Computed values

compound  space group  system  method  result  measured
Pb2SnSe3 (100)  Immm  8.5-Å-thick slab  hybrid DFT (HSE06)  calculated smallest direct gap 1.540 eV  Pb2SnSe3 (alloy, Fm-3m): band gap = 0.1 eV (film, doped, 2 K, infrared Landau-level magneto-spectroscopy)
TiSnSe4  P3m1  neutral Sn_i, 24-atom host supercell, chemical potentials taken from the elemental phases  SevenNet-l3i5+D3(BJ) (machine-learned potential)  formation energy 0.1 eV  -
hexagonal HfB2  -  neutral V_Hf, biaxially strained by +1.6% in the (0001) plane, supercell of 24 atoms, hafnium-rich  LAK  formation energy 5.3 eV  -
EuZn2P2 (11-20)  P-3m1  6.0-Å-thick slab  DFT (PBEsol)  magnetic moment 1.4 μB/atom  -